compound	space group	system	functional	remark	result	measured
alpha-CuGaO2	-	at a pressure of 10 GPa	LDA	-	V/N 10 Å³ per atom	CuGaO2 (R-3m) at ambient pressure: volume 11.32 Å³/atom (diffraction)
w-BN	P63mc	+4.5% shear strain between [1-100] and [0001]	PW91	-	computed band-gap energy 5.2 eV	unstrained BN (hexagonal (h-BN), P63/mmc): band gap 5.8 eV (reflection)
Al2C2TiW3	P3m1	-	PBEsol	without LO-TO splitting	top zone-centre optical mode 709 cm⁻¹	-
galena (PbS)	Fm-3m	-	LDA	-	V/N 24 Å³ per atom	volume 25.98 Å³/atom (200 K, diffraction)
rock-salt ClNa	Fm-3m	at a pressure of 6 GPa	AM05	-	V/N 19 Å³ per atom	ClNa (Fm-3m) at ambient pressure: volume 22.43 Å³/atom (diffraction)
rock-salt IRb	Fm-3m	-	GW (G0W0 from LDA)	-	computed band-gap energy 6.0 eV	band gap 6.1 eV (rocksalt)
CdHgSSe	P3m1	-	WC	-	enthalpy of formation -0.4 eV per atom	-
AsNaZn	P4/nmm	-	PBEsol	-	min. optical phonon freq. at Γ (imag. as negative) 51.07 cm⁻¹; lattice thermal conductivity at 300 K, averaged over x, y and z 2.571 W/mK; κ_ph(300 K) perpendicular to the c axis 3.063 W/mK; c-axis lattice thermal conductivity at 300 K 1.586 W/mK; average κ_L at 300 K (isotopically pure) 2.583 W/mK	-